Simulation summary

We ran LDA on cubic Cl6GeKTl (space group F-43m, No. 216) and found that its theoretical smallest direct gap is 1.924 eV. We ran r²SCAN on AlB2N3 (space group P3m1) (+2% biaxial strain in the (11-20) plane) and found that its lattice constant a is 2.788 Å, its lattice constant c is 6.898 Å, its density is 3.289 g/cm³, its mean distance to the nearest neighbour is 1.609 Å, its shortest distance from B to its first shell of neighbours is 1.545 Å and its longest distance from B to its first shell of neighbours is 1.735 Å. We ran HSE06 on tetragonal GaMg2Ti (space group P4/mmm, No. 123) (remark: without LO-TO splitting) and found that its highest zone-center phonon is 337 cm⁻¹. When tetragonal O4PbZr (space group I-4m2, No. 119) is calculated with LDA, the electron effective mass is 0.52 electron masses. When monoclinic AlInO7Si2 (space group C2, No. 5) is calculated with r2SCAN+D4, the energy of mixing from In2Si2O7 and Al2Si2O7 in the C2/m structure is -8.708 meV/atom. We ran MS2 on rhombohedral Ag3FrRb2Sb2 (space group R-3m, No. 166) and found that its volume is 34.6 Å³ per atom. We ran HSE06 on trigonal Cd3Se2Te (space group P3m1, No. 156) and found that its theoretical smallest direct gap is 0.979 eV. When tetragonal ordered CuIn0.5Ga0.5 (space group P4/mmm, No. 123) is calculated with optPBE-vdW (remark: without LO-TO splitting), the highest zone-center phonon is 151 cm⁻¹. We ran HSE06 on rhombohedral MgPb3Se2Te2 (space group R3m, No. 160) (using the Pb3CdSe2Te2 cell parameters) and found that its theoretical band gap is 0.97 eV. When La2Ag2SbP (space group P-6m2) is calculated with TM, the theoretical band gap is 0.00 eV. When orthorhombic Li5Mn (space group Cmmm, No. 65) is calculated with LDA (remark: not the ground state), the theoretical band gap is 0.00 eV. We ran WC on monoclinic GeK6PbSe6 (space group Cm, No. 8) and found that its electron effective mass is 0.45 electron masses. When Ti4CuAg (space group P4/mmm) (on the lattice of Ti4AuAg) is calculated with PBEsol, the density of states within about 0.2 eV of the Fermi level is 0.676 states/eV per atom, the Drude plasma energy (mean over directions) is 2.997 eV, the Drude plasma energy (in the basal plane) is 3.033 eV, the Drude plasma energy (along c) is 2.924 eV, the resistivity times mean free path, ρλ (mean over directions) is 17.55 10⁻¹⁶ Ω m² and the resistivity times mean free path, ρλ (in the basal plane) is 16.21 10⁻¹⁶ Ω m². When chalcostibite copper antimony disulfide ((100) plane strained biaxially by +2.4%) is calculated with r²SCAN, the lattice constant a is 6.032 Å, the lattice constant b is 3.883 Å, the lattice constant c is 14.91 Å, the density is 4.744 g/cm³, the mean distance to the nearest neighbour is 2.330 Å and the shortest distance from S to its first shell of neighbours is 2.289 Å. Measurements on CuSbS2 (Pnma) find a = 6.018, b = 3.796, c = 14.495 Å (diffraction, on the paper's own axes). Measurements on unstrained CuSbS2 (orthorhombic, Pnma) find a density of 4.98 g/cm³. We ran r²SCAN on hexagonal AlNi2W (space group P63/mmc, No. 194) and found that its volume is 12.8 Å³ per atom. We ran MACE-MPA-0 (machine-learned potential) on tetragonal Ac2MgO4 (space group I4/mmm, No. 139) and found that its bulk modulus is 124 GPa. We ran EV93 on monoclinic Cl6LaRb3 (space group C2/m, No. 12) and found that its theoretical smallest direct gap is 4.697 eV. We ran rev-vdW-DF2 on Au5Sn (space group R32) (at 10 GPa) and found that its theoretical band gap is 0.00 eV. In experiments on Au5Sn (R32) at ambient pressure, the band gap is 0 eV (a metal, no gap). We ran HSE06 on monoclinic ordered Ge0.625Si0.375 (space group Cm, No. 8) ((010) plane strained biaxially by +2%) and found that its lowest optical phonon at the zone centre (negative if imaginary) is 79.03 cm⁻¹. We ran PBEsol on tetragonal AsGa3P2 (space group P-4m2, No. 115) and found that its lowest optical phonon at the zone centre (negative if imaginary) is 59.31 cm⁻¹, its mean lattice thermal conductivity at 300 K is 33.90 W/(m K), its lattice thermal conductivity across the c axis at 300 K is 37.37 W/(m K), its lattice thermal conductivity along the c axis at 300 K is 26.95 W/(m K) and its mean lattice thermal conductivity at 300 K with a single isotope of each element is 34.78 W/(m K). When monoclinic CsF6Pb2Rb (space group Pm, No. 6) is calculated with DD-r2SCANH, the theoretical band gap is 7.25 eV. When MnIr2Ga (space group Fm-3m) is calculated with HSE06, the theoretical band gap is 0.00 eV. We ran PBEsol on rhombohedral HfMgN2 (space group R-3m, No. 166) (under an applied pressure of 7.5 GPa) and found that its volume is 10.7 Å³ per atom. We ran LDA on NiGaP (space group F-43m) (on the lattice of NiAlP) and found that its lowest optical phonon at the zone centre (negative if imaginary) is 246.0 cm⁻¹.